Simulation summary

According to WC, the (110) surface of ReHfS2Te2 in Imm2 (15.8 Å thick) has a work function of 4.65 eV. According to r²SCAN, Ti2HfCN2 in P-3m1 has a lattice constant a of 3.115 Å and a lattice constant c of 7.517 Å. According to GGA-PBE, a neutral Sn-site vacancy in Sn2SeTe in R-3m (28-atom simulation cell, with respect to the elemental phases) has a defect formation energy of 0.94 eV. According to PBE+D3, Sn substituting for Si in 1H-AlCaSi in P-6m2 (substituted fraction x = 1/8) has a substitution energy of 0.42 eV. At the CHGNet 0.3.0 (machine-learned potential) level, trigonal NbLiO3 shows a volume of 11.2 Å³/atom. When it is measured, the volume is 10.61 Å³/atom (293 K, diffraction). According to PBE+D3(BJ), a sheet of GaSe in P-6m2 (1 layer) has a cleavage energy of 0.30 J/m2. According to WC, the (001) surface of rock salt YN in Fm-3m (4.9 Å thick) has an ionization energy of 2.69 eV. At the GGA-PBEsol level, neutral interstitial B in rutile VO2 in P42/mnm (supercell size: 24 atoms) shows a density of states within about 0.4 eV of the Fermi level of 0.437 states/eV per atom, a spin polarisation near the Fermi level of 63.26 %, a net spin moment of the cell of 10.97 μB and a largest spin moment on one atom of 1.062 μB. According to GGA-PBE, F substituting for Cl in tetragonal LaOCl (substituted fraction x = 1/8) has a lattice constant a of 4.118 Å, a lattice constant c of 6.981 Å, a mean distance from the doped site to its 18 nearest neighbours of 3.471 Å and a change in volume per atom of -0.651 %. At the WC level, the (110) surface of cubic GaP (11.7 Å thick) shows an electron affinity of 4.14 eV. As measured, it has an electron affinity of 3.45 eV (single crystal, (110) face, cleaved surface, approximate preliminary value, photoemission). According to rVV10, a neutral Te antisite on the Se site in WSnS2TeSe in P3m1 (24-atom simulation cell, with respect to the elemental phases) has a defect formation energy of 0.48 eV. According to GGA-PBE, CaSnO3 in Pnma has a lattice constant a of 5.755 Å, a lattice constant b of 7.997 Å, a lattice constant c of 5.577 Å, a density of 5.351 g/cm³, a mean distance to the nearest neighbour of 2.144 Å and a shortest distance between two atoms of 2.095 Å. In the lab, CaSnO3 (Pnma) shows a = 3.92 Å (perovskite, cubic or pseudocubic perovskite cell, on the paper's own axes) and a density of 5.572 g/cm³ (perovskite type, X-ray cell volume).